First-principles data

formula & space group & functional & result & measured \\
\hline
LaOsSi3 & I4mm, No. 107 & PBEsol+SOC & ħω_p 3.9 eV; ⟨v_F²⟩^(1/2) 0.50 ×10⁶ m/s; N(E_F) for both spins 0.42 per eV per atom; Eliashberg coupling constant λ 0.45; transport electron-phonon coupling constant 0.46; phonon energy at which the cumulative transport electron-phonon coupling reaches half its total 20 meV & - \\
BaMg4In8 & I4/mmm, No. 139 & r²SCAN & ħω_p 5.9 eV; ⟨v_F²⟩^(1/2) 0.95 ×10⁶ m/s; Allen–Dynes logarithmically averaged phonon energy 8.1 meV; ħω̄_2 11 meV; Eliashberg function moment 2∫ω α²F(ω) dω 74 meV²; λ-weighted median phonon energy 7.4 meV & - \\
Ta3Ni2Si & Fd-3m, No. 227 & r²SCAN & ħω_p 1.6 eV; ⟨v_F²⟩^(1/2) 0.14 ×10⁶ m/s; Allen–Dynes logarithmically averaged phonon energy 12 meV; ħω̄_2 16 meV; Eliashberg function moment 2∫ω α²F(ω) dω 140 meV²; λ-weighted median phonon energy 13 meV & - \\
La3Ni2B2N3 & I4/mmm & r²SCAN & ħω_p 4.2 eV; ⟨v_F²⟩^(1/2) 0.53 ×10⁶ m/s; N(E_F) for both spins 0.35 per eV per atom; Eliashberg coupling constant λ 0.47; transport electron-phonon coupling constant 0.50; phonon energy at which the cumulative transport electron-phonon coupling reaches half its total 24 meV & - \\
CaLaAgSi3 & Fmmm, No. 69 & r²SCAN & ħω_p 3.1 eV; ⟨v_F²⟩^(1/2) 0.44 ×10⁶ m/s; N(E_F) for both spins 0.41 per eV per atom; Eliashberg coupling constant λ 0.51; transport electron-phonon coupling constant 0.51; phonon energy at which the cumulative transport electron-phonon coupling reaches half its total 16 meV & - \\
MgNb2B6 & P6/mmm & r²SCAN & ħω_p 4.5 eV; ⟨v_F²⟩^(1/2) 0.64 ×10⁶ m/s; Allen–Dynes logarithmically averaged phonon energy 40 meV; ħω̄_2 54 meV; Eliashberg function moment 2∫ω α²F(ω) dω 890 meV²; λ-weighted median phonon energy 30 meV & - \\
Y3Pd4 & R-3, No. 148 & r²SCAN & ħω_p 2.9 eV; ⟨v_F²⟩^(1/2) 0.43 ×10⁶ m/s; N(E_F) for both spins 0.37 per eV per atom; Eliashberg coupling constant λ 0.23; transport electron-phonon coupling constant 0.24; phonon energy at which the cumulative transport electron-phonon coupling reaches half its total 9.5 meV & - \\
Y2HfN3 & P-3m1, No. 164 & r²SCAN & Drude plasma frequency in the a direction 5.5 eV; ω_p (E ∥ c) 4.6 eV & - \\
ScSn2 & I41/amd & r²SCAN & ħω_p 4.3 eV; ⟨v_F²⟩^(1/2) 0.56 ×10⁶ m/s; N(E_F) for both spins 0.53 per eV per atom; Eliashberg coupling constant λ 0.52; transport electron-phonon coupling constant 0.51; phonon energy at which the cumulative transport electron-phonon coupling reaches half its total 14 meV & - \\
SrPtIn2 & Cmcm, No. 63 & PBEsol+SOC & Drude plasma frequency in the a direction 4.2 eV; ħω_p,b 3.5 eV; ω_p (E ∥ c) 4.3 eV & - \\
CaSb2 & P21/m & PBEsol+SOC & ħω_p 4.4 eV; ⟨v_F²⟩^(1/2) 0.90 ×10⁶ m/s; N(E_F) for both spins 0.25 per eV per atom; Eliashberg coupling constant λ 0.45; transport electron-phonon coupling constant 0.67; phonon energy at which the cumulative transport electron-phonon coupling reaches half its total 9.0 meV & electron–phonon coupling constant 0.458 (monoclinic, single crystal, by McMillan's formula, specific heat and Tc) \\
Ti5S4 & I4/m, No. 87 & r²SCAN & ħω_p 2.4 eV; ⟨v_F²⟩^(1/2) 0.19 ×10⁶ m/s; Allen–Dynes logarithmically averaged phonon energy 24 meV; ħω̄_2 28 meV; Eliashberg function moment 2∫ω α²F(ω) dω 600 meV²; λ-weighted median phonon energy 24 meV & - \\
BaCu2Sb2 & P4/nmm & r²SCAN & ħω_p 4.5 eV; ⟨v_F²⟩^(1/2) 0.79 ×10⁶ m/s; N(E_F) for both spins 0.30 per eV per atom; Eliashberg coupling constant λ 0.28; transport electron-phonon coupling constant 0.32; phonon energy at which the cumulative transport electron-phonon coupling reaches half its total 11 meV & - \\
Nb3Ru & Pm-3n, No. 223 & r²SCAN & ħω_p 4.8 eV; ⟨v_F²⟩^(1/2) 0.43 ×10⁶ m/s; Allen–Dynes logarithmically averaged phonon energy 20 meV; ħω̄_2 21 meV; Eliashberg function moment 2∫ω α²F(ω) dω 240 meV²; λ-weighted median phonon energy 20 meV & - \\
fluorite-type PtAl2 & Fm-3m & PBEsol+SOC & ħω_p 7.5 eV; ⟨v_F²⟩^(1/2) 0.97 ×10⁶ m/s; N(E_F) for both spins 0.40 per eV per atom; Eliashberg coupling constant λ 0.40; transport electron-phonon coupling constant 0.39; phonon energy at which the cumulative transport electron-phonon coupling reaches half its total 14 meV & - \\
ZrTiSbP & P6_3mc, No. 186 & r²SCAN & ħω_p 2.3 eV; ⟨v_F²⟩^(1/2) 0.36 ×10⁶ m/s; N(E_F) for both spins 0.29 per eV per atom; Eliashberg coupling constant λ 0.15; transport electron-phonon coupling constant 0.17; phonon energy at which the cumulative transport electron-phonon coupling reaches half its total 25 meV & - \\
SrCoB & P4/nmm, No. 129 & r²SCAN & ħω_p 1.9 eV; ⟨v_F²⟩^(1/2) 0.39 ×10⁶ m/s; Allen–Dynes logarithmically averaged phonon energy 25 meV; ħω̄_2 38 meV; Eliashberg function moment 2∫ω α²F(ω) dω 100 meV²; λ-weighted median phonon energy 24 meV & - \\
MoSi2-type Zr2Pd & - & r²SCAN & Drude plasma frequency in the a direction 4.7 eV; ω_p (E ∥ c) 4.3 eV & - \\
Ni2Zn3Si & Fd-3m, No. 227 & r²SCAN & ħω_p 4.9 eV; ⟨v_F²⟩^(1/2) 0.63 ×10⁶ m/s; Allen–Dynes logarithmically averaged phonon energy 19 meV; ħω̄_2 23 meV; Eliashberg function moment 2∫ω α²F(ω) dω 150 meV²; λ-weighted median phonon energy 18 meV & - \\
LaTe3 & Cmcm, No. 63 & PBEsol+SOC & ħω_p 5.4 eV; ⟨v_F²⟩^(1/2) 1.27 ×10⁶ m/s; N(E_F) for both spins 0.22 per eV per atom; Eliashberg coupling constant λ 0.49; transport electron-phonon coupling constant 0.75; phonon energy at which the cumulative transport electron-phonon coupling reaches half its total 9.9 meV & - \\
Nb3GaC & Cmcm, No. 63 & r²SCAN & ħω_p 3.3 eV; ⟨v_F²⟩^(1/2) 0.37 ×10⁶ m/s; Allen–Dynes logarithmically averaged phonon energy 21 meV; ħω̄_2 29 meV; Eliashberg function moment 2∫ω α²F(ω) dω 440 meV²; λ-weighted median phonon energy 20 meV & - \\
CaAuSn & Imm2 & PBEsol+SOC & ħω_p 3.4 eV; ⟨v_F²⟩^(1/2) 0.59 ×10⁶ m/s; Allen–Dynes logarithmically averaged phonon energy 9.5 meV; ħω̄_2 13 meV; Eliashberg function moment 2∫ω α²F(ω) dω 43 meV²; λ-weighted median phonon energy 8.3 meV & - \\
LaRh3B2 & P6/mmm & r²SCAN & Drude plasma frequency in the a direction 3.4 eV; ω_p (E ∥ c) 7.6 eV & - \\
MnPd6Sb & P4/mmm & GGA-PBEsol & Drude plasma frequency for carriers of each spin separately 2.3 eV; per-spin electronic density of states D(E_F) 0.30 per eV per atom; λ_ep in each spin channel 0.27; transport electron-phonon coupling constant for each spin channel 0.27 & - \\
SmPtP & P-6m2 & r²SCAN & ħω_p 3.9 eV; ⟨v_F²⟩^(1/2) 0.51 ×10⁶ m/s; N(E_F) for both spins 0.44 per eV per atom; Eliashberg coupling constant λ 0.43; transport electron-phonon coupling constant 0.48; phonon energy at which the cumulative transport electron-phonon coupling reaches half its total 13 meV & - \\
Zr3O & R-3c, No. 167 & r²SCAN & Drude plasma frequency in the a direction 1.8 eV; ω_p (E ∥ c) 2.7 eV & - \\
CaRh2B2 & Fddd, No. 70 & r²SCAN & ħω_p 2.4 eV; ⟨v_F²⟩^(1/2) 0.45 ×10⁶ m/s; Allen–Dynes logarithmically averaged phonon energy 25 meV; ħω̄_2 37 meV; Eliashberg function moment 2∫ω α²F(ω) dω 310 meV²; λ-weighted median phonon energy 24 meV & - \\
AuCd-type MoPt & - & r²SCAN & ħω_p 5.2 eV; ⟨v_F²⟩^(1/2) 0.49 ×10⁶ m/s; N(E_F) for both spins 0.67 per eV per atom; Eliashberg coupling constant λ 0.39; transport electron-phonon coupling constant 0.44; phonon energy at which the cumulative transport electron-phonon coupling reaches half its total 22 meV & - \\
cubic Laves phase LaIr2 & - & r²SCAN & ħω_p 2.5 eV; ⟨v_F²⟩^(1/2) 0.40 ×10⁶ m/s; N(E_F) for both spins 0.28 per eV per atom; Eliashberg coupling constant λ 0.27; transport electron-phonon coupling constant 0.31; phonon energy at which the cumulative transport electron-phonon coupling reaches half its total 9.7 meV & - \\
Zr3NiRhPdAl3 & P-6, No. 174 & r²SCAN & ħω_p 3.0 eV; ⟨v_F²⟩^(1/2) 0.39 ×10⁶ m/s; N(E_F) for both spins 0.37 per eV per atom; Eliashberg coupling constant λ 0.32; transport electron-phonon coupling constant 0.37; phonon energy at which the cumulative transport electron-phonon coupling reaches half its total 15 meV & - \\
Sc2MgRh3 & P4/mmm, No. 123 & r²SCAN & ħω_p 4.9 eV; ⟨v_F²⟩^(1/2) 0.69 ×10⁶ m/s; N(E_F) for both spins 0.31 per eV per atom; Eliashberg coupling constant λ 0.11; transport electron-phonon coupling constant 0.11; phonon energy at which the cumulative transport electron-phonon coupling reaches half its total 17 meV & - \\
CaRu2P2 & I4/mmm, No. 139 & r²SCAN & Drude plasma frequency in the a direction 3.9 eV; ω_p (E ∥ c) 4.8 eV & - \\